DFT results

- CoPdFe (Imm2): EAM (force field) (remark: without LO-TO splitting) highest Γ-point phonon frequency 240 cm^-1
- lead bismuth sulfide (Pb2Bi2S7) (Imma): MACE-MPA-0 (machine-learned potential) (remark: without LO-TO splitting) highest Γ-point phonon frequency 309 cm^-1
- V2CS (P6_3/mmc): HSE06 (remark: without LO-TO splitting) highest Γ-point phonon frequency 705 cm^-1
- K-Sr-Bi compound KSrBi (P4/nmm): LDA (remark: without LO-TO splitting) highest Γ-point phonon frequency 137 cm^-1
- C5H7N3O3 (P2_1/c): SevenNet-0+D3(BJ) (machine-learned potential) (remark: without LO-TO splitting) highest Γ-point phonon frequency 3147 cm^-1
- magnesium cadmium hafnium nitride (MgCd3Hf4N8) (C2): MACE-MPA-0 (machine-learned potential) (remark: without LO-TO splitting) highest Γ-point phonon frequency 682 cm^-1
- MoAl2SbO8 (Cmmm): PET-OMat-S (machine-learned potential) (remark: not the ground state; without LO-TO splitting) highest Γ-point phonon frequency 768 cm^-1
- BaCuZnGe2 (I-4m2): PET-OMat-S (machine-learned potential) (remark: without LO-TO splitting) highest Γ-point phonon frequency 183 cm^-1
- La-Rh-Fe-Bi compound La2Rh4FeBi3 (P-4m2): PET-OMat-S (machine-learned potential) (remark: not the ground state; without LO-TO splitting) highest Γ-point phonon frequency 206 cm^-1
- RhTi4Al5 (P4/mmm): HSE06 (remark: without LO-TO splitting) highest Γ-point phonon frequency 359 cm^-1
- magnesium cadmium telluride (MgCd4Te5) (R3m): SevenNet-l3i5+D3(BJ) (machine-learned potential) (remark: without LO-TO splitting) highest Γ-point phonon frequency 255 cm^-1
- α-ThSi2-type LaSi2: PBEsol (remark: without LO-TO splitting) highest Γ-point phonon frequency 414 cm^-1
- Ir4BSi (C2/m): PBEsol (remark: without LO-TO splitting) highest Γ-point phonon frequency 736 cm^-1
- V3Re4 (R-3): PET-OMAD-S (machine-learned potential) (remark: without LO-TO splitting) highest Γ-point phonon frequency 297 cm^-1
- cadmium germanide (Cd8Ge) (I4/mmm): PBEsol (remark: without LO-TO splitting) highest Γ-point phonon frequency 112 cm^-1
- V8W (I4/mmm): PET-OMAD-S (machine-learned potential) (remark: without LO-TO splitting) highest Γ-point phonon frequency 241 cm^-1
- layered LiCrO2 (R-3m), +1.6% uniaxial strain along [0001]: MACE-MPA-0 (machine-learned potential) (remark: not the ground state; without LO-TO splitting) highest Γ-point phonon frequency 509 cm^-1 [expt.: unstrained LiCrO2 (R-3m): highest zone-centre phonon 589 cm⁻¹ (powder, Raman scattering at ambient conditions)]
- cesium sodium palladium silicide (CsNaPdSi2) (P-6m2): r²SCAN (remark: without LO-TO splitting) highest Γ-point phonon frequency 675 cm^-1
- C2H2N2S (Pnma), at 8 GPa: MACE-MPA-0+D3(BJ) (machine-learned potential) (remark: without LO-TO splitting) highest Γ-point phonon frequency 3518 cm^-1
- W-Co-Al compound WCo2Al (Fm-3m): SevenNet-l3i5 (machine-learned potential) (remark: without LO-TO splitting) highest Γ-point phonon frequency 169 cm^-1
- molybdenum silver chloride (MoAgCl6) (R-3): PBEsol (remark: without LO-TO splitting) highest Γ-point phonon frequency 355 cm^-1
- CO2-III (Cmce): PET-MAD-S 1.6+D3(BJ) (machine-learned potential) (remark: without LO-TO splitting) highest Γ-point phonon frequency 2306 cm^-1 [expt.: CO2 (alpha-CO2 (cubic), Pa-3): highest zone-centre phonon 2344 cm⁻¹ (film, 65 K, infrared transmission spectroscopy)]
- barium vanadium oxide (Ba2VO4) (I4/mmm): r²SCAN (remark: without LO-TO splitting) highest Γ-point phonon frequency 558 cm^-1
- V3C (Pnma): PET-OMat-S (machine-learned potential) (remark: without LO-TO splitting) highest Γ-point phonon frequency 592 cm^-1
- Ti-Ir-Co compound Ti4Ir2Co (R-3m): PET-OMat-S (machine-learned potential) (remark: without LO-TO splitting) highest Γ-point phonon frequency 265 cm^-1
- Sc-V-Mo compound ScVMo4 (C2/m): PET-OMat-S (machine-learned potential) (remark: without LO-TO splitting) highest Γ-point phonon frequency 277 cm^-1
- Sn2Pb2SSe3 (P3m1): MACE-MPA-0 (machine-learned potential) (remark: without LO-TO splitting) highest Γ-point phonon frequency 188 cm^-1
- Ag-Al compound Ag3Al5 (Cm): PBEsol (remark: without LO-TO splitting) highest Γ-point phonon frequency 341 cm^-1
- lithium zirconium cobalt silicide (LiZrCoSi) (F-43m): PBEsol (remark: without LO-TO splitting) highest Γ-point phonon frequency 485 cm^-1
- Hf4Rh4Sb3As (P-43m): PBEsol (remark: without LO-TO splitting) highest Γ-point phonon frequency 215 cm^-1
- half-Heusler HfPtPb (F-43m): vdW-DF3-opt2 (remark: without LO-TO splitting) highest Γ-point phonon frequency 151 cm^-1
- C4H6I2N2Zn (Cmcm), under an applied pressure of 1 GPa: r²SCAN+D3(BJ) (remark: without LO-TO splitting) highest Γ-point phonon frequency 3163 cm^-1